Computed values

PBEsol + SOC predicts that CuHfSi2 [P4/nmm] has a Drude plasma frequency in the a direction of 4.7 eV and a c-axis plasma frequency of 3.7 eV. DFT-r2SCAN gives NiAs-type platinum monobismuthide an unscreened plasma energy ħω_pl of 7.2 eV, a root-mean-square Fermi velocity of 1.02 ×10⁶ m/s, a density of states at the Fermi level for both spins of 0.44 per eV per atom, an Eliashberg coupling constant λ of 0.52, a λtr of 0.51 and a phonon energy at which the cumulative transport electron-phonon coupling reaches half its total of 7.8 meV. Experiment gives it an electron–phonon coupling constant of 0.5264 (single crystal, by McMillan's formula, McMillan relation from measured Tc and calorimetric Debye temperature).